{"formula": "ClH2LuS2", "sg": "P2_1/m", "xc": "r2SCAN", "theoretical min. direct gap [eV]": 2.704}
{"formula": "hexabromodisilane (SiBr3)", "sg": "R-3", "case": "at 4 GPa", "xc": "evGW@r2SCAN", "remark": "doubtful: the step to a band edge, which was taken from another method's bands, may not hold here", "theoretical min. direct gap [eV]": 6.804}
{"formula": "C3Ga5N", "sg": "P6_3mc", "xc": "HISS", "theoretical min. direct gap [eV]": 1.872}
{"formula": "ordered Sc0.5Ga0.5N", "sg": "C2/m", "case": "on the lattice of ScInN2", "xc": "HSE06", "theoretical min. direct gap [eV]": 2.012}
{"formula": "GeSiN2O", "sg": "Cm", "case": "+1.5% biaxial strain in the (001) plane", "xc": "BLYP", "theoretical min. direct gap [eV]": 3.760}
{"formula": "BiF6HgNa", "sg": "P3", "xc": "vdW-DF3-opt1", "theoretical min. direct gap [eV]": 3.637}
{"formula": "RbNaMg2As2", "sg": "P4mm", "xc": "HSE06", "theoretical min. direct gap [eV]": 1.490, "Hill shear modulus [GPa]": 14.88, "VRH Young's modulus [GPa]": 36.55, "elastic stiffness constant C11 [GPa]": 70.58, "elastic stiffness constant C12 [GPa]": 5.08, "elastic stiffness constant C13 [GPa]": 12.42}
{"formula": "Ir4P4STe3", "sg": "R3", "xc": "LDA", "theoretical min. direct gap [eV]": 1.459}
{"formula": "CaSe3", "sg": "Aea2", "case": "on the lattice of CaS3", "xc": "mTASK", "theoretical min. direct gap [eV]": 0.690}
{"formula": "MgZn3S3Se", "sg": "Amm2", "case": "-2% biaxial strain in the (001) plane", "xc": "LDA", "theoretical min. direct gap [eV]": 1.681}
{"formula": "ordered Ga0.4Al0.6N", "sg": "R3m", "experiment": "Ga0.4Al0.6N (alloy, wurtzite, P63mc): band gap 4.72 eV (film, 295 K, optical transmission)", "xc": "PBEsol", "theoretical min. direct gap [eV]": 2.625}
{"formula": "Cd2Sn2P3Sb", "sg": "C2", "xc": "HSE06", "theoretical min. direct gap [eV]": 0.763}